Computed values

α-Ge3N4 / DFT-PBEsol / atomic volume: 12.5 Å³/atom
GdRh3B in Pm-3m, uniaxial strain ε = -3.6% along [001] / MACE-MPA-0 (machine-learned potential) / atomic volume: 14.8 Å³/atom; vs expt.: unstrained GdRh3B (Pm-3m): volume = 14.64 Å³/atom (diffraction)